Computed values

We ran BEEF-vdW on Ag2HgSiSSe3 (#8) and found that its calculated smallest direct gap is 0.379 eV.
We ran HSE on ZnPbAs2 (#160) (on the lattice of ZnSnAs2) and found that its density of states within about 0.2 eV of the Fermi level is 0.046 states/eV per atom.
We ran GGA-PBEsol on SrTiO3 (P21/m) (remark: without LO-TO splitting) and found that its highest zone-center phonon is 833 cm-1. Measurements on SrTiO3 (cubic perovskite, Pm-3m) find a highest zone-centre phonon of 546 cm⁻¹ (earlier experimental reports).
When HfTaNi4Si4 (#65) is calculated with optPBE-vdW (remark: without LO-TO splitting), the highest zone-center phonon is 522 cm-1.